Computed values

crystal & symmetry & case & theory & remark & result & experimental value \\
\hline
Rb2Na3CrO4 & Ibam & - & PBE+U & - & largest spin moment on one atom 2.850 μB & - \\
Ni2SiO4 & Fd-3m & ferromagnetic configuration & mBJ & - & largest spin moment on one atom 1.786 μB & Ni2SiO4 (Pnma): ordered moment 2.08 μB (for Ni, the larger of two sites' moments, at 2 K, by neutron diffraction, on a powder) \\
SrMnBi2 & I-4m2 & uniaxially strained by +2.25% along [110] & B3LYP & - & largest spin moment on one atom 4.156 μB & SrMnBi2 (I4/mmm): ordered moment 3.75 μB (for Mn, at 10 K, by neutron diffraction, on a single crystal) \\
Cr2AlGaO6 & R3 & - & DFT-r2SCAN & not the ground state & largest spin moment on one atom 2.862 μB & - \\
NiF2 & P4_2/mnm & with the lattice vectors of VF2 & PBE+U & - & largest spin moment on one atom 1.845 μB & unstrained NiF2 (rutile, P42/mnm): ordered moment 2 μB (for Ni) \\
MnZnSe2 & R3m & - & DFT-HSE06 & not the ground state & largest spin moment on one atom 4.423 μB & - \\
Rb2K4Mn2O5 & P42/mnm & - & DFT-r2SCAN & - & largest spin moment on one atom 4.220 μB & - \\
V6GaSn4 & R-3m & - & DFT-PBE & - & largest spin moment on one atom 0.000 μB & - \\
EuPbS2 & R-3m & (0001) plane strained biaxially by -1.5% & DFT-PBE & - & largest spin moment on one atom 6.581 μB; energy relative to the unstrained cell 3.240 meV/atom; mean in-plane stress, positive in tension -1.205 GPa & - \\
LiVS2 & C2/m & - & DFT-HSE06 & - & largest spin moment on one atom 1.655 μB & - \\
MnV2O6 & C2/m & P = 12 GPa & DFT-PBE & - & largest spin moment on one atom 4.042 μB & - \\
La2RuAlO6 & P4/mmm & P = 1.5 GPa & DFT-PBE & doubtful & largest spin moment on one atom 0.492 μB & - \\
Mg3FeSi2O8 & Pmc2_1 & (001) plane strained biaxially by -1% & DFT-PBEsol & - & largest spin moment on one atom 3.571 μB; energy relative to the unstrained cell 1.981 meV/atom; mean in-plane stress, positive in tension -2.821 GPa & - \\
GdNb2Pd8Cu & I4/mmm & - & PBE+U & - & largest spin moment on one atom 6.910 μB & - \\
MnPtGe & P-62m & - & DFT-PBE & - & largest spin moment on one atom 3.460 μB & - \\
Na6Mn2O5 & P4_2/mnm & - & PBE+U & - & largest spin moment on one atom 3.980 μB & - \\
NaNiF3 & Pnma & - & DFT-r2SCAN & - & largest spin moment on one atom 1.740 μB & ordered moment 2.2 μB (perovskite, for Ni, neutron diffraction) \\
Ni2HfTiO6 & R3 & +1.6% biaxial strain in the (0001) plane & mBJ & - & largest spin moment on one atom 1.802 μB & - \\
CrCl6 & Im-3m & with the lattice vectors of MoCl6 & rev-vdW-DF2 & doubtful: the smearing may have much effect on the result & largest spin moment on one atom 0.220 μB & - \\
TiV3O8 & C2/m & - & HSE03 & - & largest spin moment on one atom 0.821 μB & - \\
MnHg3OF6 & P63mc & - & PBE+U & - & largest spin moment on one atom 4.640 μB & - \\
FeI3O9 & P6_3 & - & DFT-PBE & not the ground state & largest spin moment on one atom 3.923 μB & ordered moment 4.08 μB (for Fe, 1.6 K, neutron powder diffraction) \\
CuRh2O4 & Fd-3m & at 3 GPa & DFT-PBEsol & - & largest spin moment on one atom 0.223 μB & CuRh2O4 (tetragonally distorted spinel, I41/amd) at ambient pressure: ordered moment 0.56 μB (powder, for Cu, 4 K, neutron scattering) \\
MnO2 & Fd-3m & - & DFT-PBEsol & - & largest spin moment on one atom 2.760 μB & MnO2 (P42/mnm): ordered moment 2.34 μB (for Mn) \\